DFT results

- MgHfCu4 (space group F-43m): DFT (r2SCAN) volume 14.1 Å³/atom
- Al3NP2 (space group Imm2): DFT-PBEsol formation energy -0.73 eV/atom
- BiSeO (space group I4/mmm): N12-SX calculated smallest direct gap 1.417 eV
- In2BC2 (space group I4/mmm): PET-OMat-S (machine-learned potential) lowest optical phonon at the zone centre (negative if imaginary) 96.43 cm⁻¹
- InGa5PAs5 (space group P3m1): r2SCANh+SOC calculated smallest direct gap 0.991 eV
- nickel copper antimonide NiCuSb2 (space group P-3m1), biaxial ε_∥ = +2%, (11-20) plane: hybrid DFT (HSE06) volume 18.7 Å³/atom; vs measured: unstrained NiCuSb2 (P-3m1): volume 18.26 Å³/atom (diffraction)
- zirconium copper boride Zr2CuB2 (space group Cmmm): TM (remark: doubtful: it includes the strain energy of another functional's geometry) formation energy -0.67 eV/atom
- lanthanum titanium niobium germanide La2TiNbGe2 (space group P-4m2), biaxial ε_∥ = +2%, (001) plane: PBEsol+DMFT largest lasting moment of a d shell in the paramagnet 0.264 μB, largest instantaneous moment of a d shell 1.771 μB, mass enhancement of the quasiparticles 1.103